Computed values

r²SCAN run on WMoC (I41md) finished: bulk modulus K = 314 GPa
PW91 run on α-tin finished: average DOS within approximately ±0.2 eV of the Fermi level = 0.083 states/eV per atom
PBEsol run on HfZrCAs (P4/mmm) finished: minimum optical phonon frequency ω_min at the Γ point (imaginary modes negative) = -52.45 cm-1
r²SCAN run on NiAg (I41/amd) (remark: doubtful: it includes the strain energy of another functional's geometry) finished: formation energy = 0.33 eV/atom
r²SCAN run on tetragonal C4Nb2TaTi (No. 123) finished: bulk modulus K = 309 GPa
PBEsol run on zinc telluride, -1.5% biaxial strain in the (110) plane, other dimensions held finished: electron effective mass = 0.09 m_0 [experiment: unstrained ZnTe (F-43m): electron mass = 0.12 m_e (average weighted mass)]
PBEsol run on hexagonal In2La (No. 194), on the lattice of SrIn2 finished: mean nearest-neighbor separation = 3.080 Å, avg. NN distance at the La site (14 neighbors) = 3.570 Å
PBEsol run on cubic indium nitride finished: ν_VRH = 0.327, polycrystalline P-wave velocity = 5.458 km s⁻¹, transverse acoustic velocity vT in polycrystalline form = 2.765 km s⁻¹, θD from elastic constants = 369.9 K [experiment: InN (P63mc): Debye temperature = 660 K (calorimetric, fit over narrow temperature range, heat capacity Debye fit)]
PBEsol run on tetragonal Cu2NiRu (No. 139) finished: bulk modulus K = 214 GPa
PET-OMAD-S (machine-learned potential) run on Nb (Im-3m), at 4 GPa finished: polycrystalline P-wave velocity = 4.627 km s⁻¹, transverse acoustic velocity vT in polycrystalline form = 1.635 km s⁻¹, θD from elastic constants = 214.8 K [experiment: Nb (Im-3m) at ambient pressure: longitudinal speed of sound = 4.92 km/s (polycrystal, 293 K), transverse speed of sound = 2.11 km/s (ultrasonic); Nb (bcc, Im-3m) at ambient pressure: Debye temperature = 275 K (calorimetric, approximate)]
PBEsol run on L12 Ir3Ti finished: average DOS within approximately ±0.2 eV of the Fermi level = 0.679 states/eV per atom, avg. Fermi velocity vF = 4.857 10⁵ m/s, GH = 187.7 GPa, polycrystalline Young's modulus (Hill) = 472.8 GPa, elastic stiffness constant C11 = 486.9 GPa, elastic stiffness constant C12 = 248.8 GPa
PBEsol run on tetragonal AuHf2 (No. 139), +0.8% biaxial strain in the (001) plane finished: average DOS within approximately ±0.2 eV of the Fermi level = 0.372 states/eV per atom, avg. Fermi velocity vF = 4.718 10⁵ m/s, direction-averaged ωp = 3.669 eV, ωp (basal plane) = 3.793 eV, Drude plasma energy ħω_p along the c axis = 3.407 eV, mean ρ0 × λ over crystal directions = 19.88 10⁻¹⁶ Ω m²
PBEsol run on rock-salt KBr (Fm-3m) finished: V/N = 35.2 Å3/atom [experiment: volume = 35.94 Å³/atom (diffraction)]
PBEsol run on cubic AlLi2Pt (No. 216) finished: elastic stiffness constant C44 = 66.18 GPa, ν_VRH = 0.305, polycrystalline P-wave velocity = 4.486 km s⁻¹, transverse acoustic velocity vT in polycrystalline form = 2.375 km s⁻¹, θD from elastic constants = 332.4 K
PBEsol run on rock salt lead selenide, +1.2% uniaxial strain along [001] (remark: without LO-TO splitting) finished: highest-frequency Γ mode without LO–TO splitting = 52 cm-1 [experiment: unstrained PbSe (NaCl type, Fm-3m): zone-centre TO phonon = 44 cm⁻¹ (77 K)]
HSE06@PBE run on α-alane (aluminum hydride) finished: computed smallest direct gap = 3.814 eV [experiment: optical gap = 3.72 eV (powder, UV-vis diffuse reflectance absorption edge)]